First-principles data

## selenium (Se) (space group P3121, trigonal)
PBE+D3(BJ) results
lowest optical-branch frequency at the BZ center (negative for an imaginary mode): 125.4 cm^-1

## Ti2Ru4RhAl3 (space group P4mm, tetragonal), (110) biaxial strain, ε = -2.25%
DFT-PBEsol results
cell volume per atom: 13.2 Å³/atom

## rocksalt lanthanum monosulfide
SCAN results
cell volume per atom: 25.4 Å³/atom
expt.: volume 25.08 Å³/atom (diffraction)

## BaZrO2Se (space group P4/mmm, tetragonal), external pressure of 10 GPa
PET-MAD-S 1.6 (machine-learned potential) results
remark: without LO-TO splitting
top zone-centre optical mode: 419 cm^-1